DFT results

Within DFT-PBE, Cr$_2$PtAu (#139) is found to have a V/N of 15 A^3/atom. MnICl (#164) was studied in r2SCAN+U, where its formation energy from the elements equals -1.2 eV/atom. Rb2AuAs (Cmcm) was studied in DFT-PBE, where its V/N equals 35 A^3/atom. Within DFT (r2SCAN), LuMgBC2 (C2/m) is found to have a net magnetic moment μ of 0.0 μB/atom. Within DFT (r2SCAN), Fe$_2$GeSe$_4$ (#111) is found to have a current spin polarization along the optimal direction of 0.0 %, a largest altermagnetic band splitting of 0.00 eV, an avg. altermagnetic splitting ΔE$_{avg}$ of 0.000 eV and an E(lowest non-altermagnetic order) − E(lowest altermagnetic order) of -16.6 meV per magnetic atom. Ca$_2$FeO$_3$Cl (#129) was studied in r2SCAN+U, where its V/N equals 14 A^3/atom. Experimentally, it has a volume of 14.44 Å³/atom (diffraction). Within rev-vdW-DF2, Na$_2$PdS$_2$ (#36) is found to have a formation energy from the elements of -0.9 eV/atom. Cr5O8 (F-43m) was studied in DFT (r2SCAN), where its net magnetic moment μ equals 0.6 μB/atom. Ni$_4$As$_3$P$_5$ (#146) was studied in DFT (r2SCAN), where its Ni d-band mismatch vs. Cu (occupied states) equals 0.10 eV. Within r2SCAN+rVV10, La$_2$Bi$_2$Th$_3$O$_{12}$ (#139) is found to have a calculated bandgap energy of 0.2 eV. Within r2SCAN+rVV10, Tl$_3$CuTe$_2$ (#31) is found to have a net magnetic moment μ of 0.0 μB/atom. Within PBEsol+DMFT at 600 K, NaCr$_2$O$_4$ (#63) (double counting: following, kelvin: 600) is found to have a magnetic-ion contribution to the states at the poorer edge of the DMFT gap (0 if there is no gap or a wide band sets it) of 0.0 % and a mean persistent Cr moment (DMFT) of 2.4 μB. CeBeN$_2$ (#122) was studied in DFT (r2SCAN), where its formation energy from the elements equals -1.1 eV/atom. KCuHfTe$_3$ (#11) was studied in DFT (r2SCAN), where its net magnetic moment μ equals 0.0 μB/atom. Co$_2$AsS$_3$ (#4) was studied in DFT (r2SCAN), where its mass density equals 5.63 g cm⁻³, its signed distance to the hull of all other phases (positive above) equals 34 meV/atom, its atomisation energy per atom equals 3.97 eV/atom and its total density of states (TDOS) at E$_F$ equals 0.23 per eV per atom. KInI$_4$ (#141) was studied in DFT (r2SCAN), where its mass density equals 3.47 g cm⁻³, its signed distance to the hull of all other phases (positive above) equals 34 meV/atom and its atomisation energy per atom equals 2.38 eV/atom.